Computed values

- UV2 (Fd-3m), +3% uniaxial strain along [001]: MACE-MPA-0 (machine-learned potential) (remark: without LO-TO splitting) ω_max(Γ) 230 cm-1
- L10 FeNi (P4/mmm), external pressure of 8 GPa: EAM (force field) (remark: without LO-TO splitting) ω_max(Γ) 552 cm-1
- anatase titanium dioxide, -1% isotropic strain within the (001) plane: GGA-PBEsol (remark: without LO-TO splitting) ω_max(Γ) 645 cm-1 [expt.: unstrained TiO2 (anatase, I41/amd): highest zone-centre phonon 639 cm⁻¹ (powder, Raman)]
- Li2MgC2O6 (R-3): MACE-MPA-0 (machine-learned potential) (remark: without LO-TO splitting) ω_max(Γ) 1380 cm-1